Simulation summary

ScTlSnBr6 (space group P312), -1.5% uniaxial strain along [1-100]
functional: DFT-HSE06
calculated lowest direct bandgap: 3.640 eV

α-tin monosulfide, -3% (001) biaxial strain
functional: GW (G0W0@r²SCAN)
calculated lowest direct bandgap: 1.684 eV
measured: unstrained SnS (orthorhombic, Pnma): smallest direct gap = 1.3 eV

rhombohedral ZrBi2SrO6 (space group R3, rhombohedral), at p = 2 GPa
functional: DFT-r2SCAN
calculated lowest direct bandgap: 3.577 eV

tetragonal ordered Cs0.5Rb1.5Te (space group P-4m2, tetragonal)
functional: r²SCAN+D3(BJ)
calculated lowest direct bandgap: 2.287 eV

Ca3Bi2 (space group P-3m1)
functional: optB86b-vdW
calculated lowest direct bandgap: 0.443 eV

trigonal SrMg2SbBi (space group P3m1, trigonal)
functional: DFT-r2SCAN
calculated lowest direct bandgap: 1.530 eV

tetragonal GaInB2N4 (space group I-42m, tetragonal)
functional: r²SCAN+rVV10
calculated lowest direct bandgap: 2.333 eV

hexagonal CdBaOPo (space group P63mc, hexagonal), (10-10) plane strained biaxially by +2.25%, remaining dimensions unchanged
functional: DD-RSH-CAM
remark: doubtful: the k-mesh, or the interpolation on it, may be too coarse
calculated lowest direct bandgap: 1.365 eV

trigonal CdPb2Se2Te (space group P3m1, trigonal)
functional: CAM-B3LYP
calculated lowest direct bandgap: 3.266 eV

rhombohedral ZnHg2BeTe4 (space group R3m, rhombohedral), +2.4% (10-10) biaxial strain
functional: r²SCAN+D4+SOC
remark: doubtful: the gap is so narrow that the bands may be crossed or inverted
calculated lowest direct bandgap: 0.045 eV

trigonal Rb2CsI3 (space group P-3m1, trigonal)
functional: DFT-PBEsol
calculated lowest direct bandgap: 3.804 eV

rhombohedral Mg5SSeTe3 (space group R3m, rhombohedral), uniaxial strain ε = -0.8% along [0001]
functional: GW (G0W0@PBEsol)
calculated lowest direct bandgap: 2.854 eV

CaBi2O6 (space group P-31m), -0.5% biaxial strain in the (0001) plane
functional: MGGAC
calculated lowest direct bandgap: 2.564 eV

orthorhombic Pb2CdS3 (space group Immm, orthorhombic), (001) plane strained biaxially by +1.6%, remaining dimensions unchanged
functional: DFT-PBEsol
calculated lowest direct bandgap: 1.142 eV

β-indium monoselenide (space group P63/mmc, hexagonal), uniaxial ε_[11-20] = +1%, ε⊥ = 0
functional: LDA+SOC
remark: doubtful: the gap is so narrow that the bands may be crossed or inverted
calculated lowest direct bandgap: 0.126 eV
measured: unstrained InSe (P63/mmc): band gap = 1.28 eV

trigonal MgAs2O6 (space group P-31m, trigonal), uniaxial strain ε = -1.6% along [11-20]
functional: DFT (LDA)
calculated lowest direct bandgap: 3.736 eV

tetragonal AsGaO2S (space group P4mm, tetragonal)
functional: rVV10
calculated lowest direct bandgap: 1.700 eV

orthorhombic Al5GaP3As3 (space group Pmm2, orthorhombic)
functional: SCAN0
calculated lowest direct bandgap: 2.820 eV

rhombohedral AlZnPS (space group R3m, rhombohedral), -1% (10-10) biaxial strain
functional: PBE0-1/3
calculated lowest direct bandgap: 4.409 eV

orthorhombic LiFrS (space group Cmcm, orthorhombic)
functional: DFT-PBEsol
calculated lowest direct bandgap: 1.847 eV

quartz (silica) (space group P3221, trigonal), +1% (0001) biaxial strain
functional: DFT-HSE06
calculated lowest direct bandgap: 8.060 eV
measured: unstrained SiO2 (P42/mnm): optical gap = 8.75 eV (single crystal, 290 K, optical absorption threshold)

hexagonal CdBaOS (space group P63mc, hexagonal)
functional: DD-RSH-CAM
calculated lowest direct bandgap: 3.676 eV

orthorhombic Ga3NP2 (space group Pmm2, orthorhombic)
functional: LAK
calculated lowest direct bandgap: 0.227 eV

trigonal IrSF (space group P3m1, trigonal)
functional: HSE06+D3
calculated lowest direct bandgap: 3.255 eV

orthorhombic MoScN3 (space group Ama2, orthorhombic), +1.5% (100) biaxial strain
functional: DFT-HSE06
calculated lowest direct bandgap: 2.290 eV
E_strained − E_unstrained: 3.637 meV per atom
mean in-plane stress (negative in compression): 2.866 GPa

rhombohedral HgSnCs2Br6 (space group R-3, rhombohedral)
functional: optB88-vdW
calculated lowest direct bandgap: 1.108 eV

InGaPSb (space group Pmm2), +1% biaxial strain in the (100) plane
functional: HSE12
calculated lowest direct bandgap: 0.415 eV

triclinic CdMg5S2Se2Te2 (space group P1, triclinic)
functional: r²SCANh
calculated lowest direct bandgap: 2.861 eV

In3AlN4 (space group P-43m)
functional: r²SCAN+rVV10
calculated lowest direct bandgap: 0.891 eV

GaAl2P3 (space group P3m1), -2.4% uniaxial strain along [0001]
functional: DD-r²SCANH
calculated lowest direct bandgap: 2.846 eV

tetragonal In2AgAsS2 (space group I-4m2, tetragonal)
functional: rMGGAC
calculated lowest direct bandgap: 0.865 eV

AlNbO4 (space group Cmmm), +1% biaxial strain in the (100) plane
functional: DD-r²SCANH
calculated lowest direct bandgap: 3.705 eV